Simulation summary

La2Co4AsP3 (space group Amm2) was studied in DFT-r2SCAN, where its average volume per atom equals 16 Å³/atom.

Within DFT-r2SCAN, MoRh2Si (space group P4/mmm) is found to have an average volume per atom of 14 Å³/atom.

Within r2SCAN+rVV10, TiZrS3Se (space group Cm) is found to have an average volume per atom of 22 Å³/atom.

Within r2SCAN+D3(BJ), CdSbO2F (space group P21/m) (+0.5% biaxial strain in the (100) plane) is found to have an average volume per atom of 15 Å³/atom.

SeOF2 (seleninyl fluoride) (space group P21/m) (3 GPa) was studied in HSE06+D3, where its average volume per atom equals 14 Å³/atom. As measured, SeOF2 (Pca21) at ambient pressure has a volume of 16.44 Å³/atom (diffraction).

Nb2CSb MAX phase was studied in DFT-HSE06, where its average volume per atom equals 16 Å³/atom.

Cs2SrPb2Se4 (space group C2/m) (ε_biax = -1.5% in the (001) plane) was studied in SevenNet-l3i5 (machine-learned potential), where its average volume per atom equals 38 Å³/atom.

BaAg2TiF8 (space group P2/m) was studied in PET-MAD-S 1.6 (machine-learned potential), where its average volume per atom equals 16 Å³/atom.

RbBrF6 (rubidium hexafluorobromate) (space group R-3m) was studied in DFT-PBEsol, where its average volume per atom equals 17 Å³/atom.

Rb2CaMgF6 (space group Fm-3m) was studied in DFT (LDA), where its average volume per atom equals 15 Å³/atom.

Within DFT-r2SCAN, GeS2 (space group Pnnm) is found to have an average volume per atom of 22 Å³/atom. Measurements on GeS2 (I-42d) find a volume of 22.88 Å³/atom (diffraction).

Sn3As2P (space group C2/m) was studied in SCAN+rVV10, where its average volume per atom equals 27 Å³/atom.